Computed values

Crystal  Symmetry  Case  Functional  Remark  Maximum zone-center phonon frequency (no LO-TO splitting) [cm^-1]  measured
AlWTaTi  F4̄3m  -  SOGGA  without LO-TO splitting  330  -
In₂ZnS₂Se₂  P1  at 8 GPa  HSE06 hybrid DFT  without LO-TO splitting  355  -
Sc2Pd3Sn2  R3m  -  PET-OMAD-S (machine-learned potential)  without LO-TO splitting  233  -
MoNbS₃Se  P3m1  +1.5% uniaxial strain along [11-20]  r²SCAN+D3(BJ)  without LO-TO splitting  423  -
AuV₄SiC₂  P6̄m2  -  DFT (PBEsol)  without LO-TO splitting  721  -
Cu3Sn2S2  R-3m  -  PET-OMat-S (machine-learned potential)  without LO-TO splitting  316  -
MgCd4Se5  I-4  -  DFT (PBEsol)  without LO-TO splitting  272  -
SnZr₃  Cmcm  on the lattice of Ti3Sn  r2SCAN meta-GGA  without LO-TO splitting  278  -
PdRb₂F₃Cl  Amm2  +4.5% shear strain between [001] and [010]  HSE06 hybrid DFT  without LO-TO splitting  510  -
GeBi₂Te₄  R3̄m  -1.2% uniaxial strain along [1-100]  rVV10  without LO-TO splitting  141  unstrained GeBi2Te4 (R-3m): highest zone-centre phonon = 152 cm⁻¹ (single crystal, 300 K, Raman scattering)
Hg₂Cd₃S₄Te  Imm2  +3% biaxial strain in the (100) plane  Stillinger-Weber (force field)  without LO-TO splitting  358  -
InSc₂Al  Pmmm  -  r2SCAN meta-GGA  without LO-TO splitting  268  -
Mg₃Se₂Te  Imm2  -  SevenNet-0 (machine-learned potential)  without LO-TO splitting  263  -
Al₃AuRu₂  P4/mmm  -  PET-OMat-S (machine-learned potential)  without LO-TO splitting  406  -
Rh₃Zr₂Mg  P4/mmm  -  DFT (PBEsol)  without LO-TO splitting  324  -
GeSe₂  P6₃mc  -  r²SCAN+rVV10  without LO-TO splitting  301  -